Calculated properties

1. wolframite-type MgWO4 (space group P2/c), -0.8% biaxial strain in the (001) plane: DD-r2SCANH theoretical smallest direct gap 5.927 eV; vs measured: unstrained MgWO4 (wolframite, monoclinic, P2/c): band gap 4.06 eV
2. Li3CuAg2At6 (space group No. 157): PBEsol theoretical smallest direct gap 0.897 eV
3. Sr2PCl (space group No. 166): HSE06@PBE theoretical smallest direct gap 2.364 eV
4. AgPbSeF (space group No. 129), biaxially strained by -0.5% in the (001) plane: HISS theoretical smallest direct gap 2.740 eV
5. PbLaNaSeTe2 (space group No. 63): CAM-B3LYP theoretical smallest direct gap 4.595 eV
6. Cu2CdGeTe4 (space group No. 121): evGW@r2SCAN theoretical smallest direct gap 0.384 eV
7. TiSe3 (space group No. 11): HSE06+D3(BJ) theoretical smallest direct gap 0.735 eV
8. CaH4O2Br2 (space group No. 12): r2SCAN theoretical smallest direct gap 5.449 eV
9. FrAg3S2 (space group No. 164): r2SCAN theoretical smallest direct gap 2.594 eV
10. Sn2HfSiO6 (space group No. 146), ε_biax = -3% in the (0001) plane, all other strains zero: HSE06 theoretical smallest direct gap 3.859 eV
11. K2GaH5 (space group No. 123), same cell size and shape as K2AlH5: HISS theoretical smallest direct gap 2.969 eV
12. C3IN (space group P21/m): HSE06+D3 theoretical smallest direct gap 4.439 eV
13. wurtzite InSb: HSE12 theoretical smallest direct gap 0.626 eV; vs measured: InSb (sphalerite, F-43m): band gap 0.18 eV (at Γ)
14. InGaZnO4 (space group No. 160), ε_[11-20] = -1.5%, uniaxial: LC-ωPBE theoretical smallest direct gap 8.448 eV, energy relative to the unstrained cell 1.565 meV/atom, uniaxial stress, positive in tension -2.898 GPa; vs measured: unstrained InGaZnO4 (R-3m): band gap 3.5 eV (single crystal)
15. Ag2ScBSe4 (space group No. 82): r2SCAN+rVV10 theoretical smallest direct gap 1.972 eV
16. Ag4Zn2Si2Se3S5 (space group P1): r2SCAN0 theoretical smallest direct gap 3.634 eV
17. ScIn2N3 (space group Cmc21): mBJ theoretical smallest direct gap 1.931 eV
18. BeZnO2 (space group I-42d), +1.5% biaxial strain in the (100) plane: HSE06 theoretical smallest direct gap 4.544 eV
19. PtCdF6 (space group No. 148): revM11 theoretical smallest direct gap 10.54 eV
20. Ca2IrH5 (space group No. 107): LDA theoretical smallest direct gap 0.745 eV
21. NaLi2As (space group No. 160), same cell size and shape as NaLi2P: HSE06 theoretical smallest direct gap 0.884 eV
22. Na2AgI3 (space group No. 71): HSE06 theoretical smallest direct gap 3.744 eV
23. KNaAu2Se2 (space group No. 38): HSE06 theoretical smallest direct gap 2.877 eV, hole mass (harmonic mean over directions) 0.806 m_e, shear modulus (Hill average) 5.04 GPa, Young's modulus (Hill average) 12.96 GPa, Poisson's ratio (Hill average) 0.286, longitudinal speed of sound in a polycrystal 1.714 km/s
24. Cs2AgBr (space group No. 160): TASK theoretical smallest direct gap 3.441 eV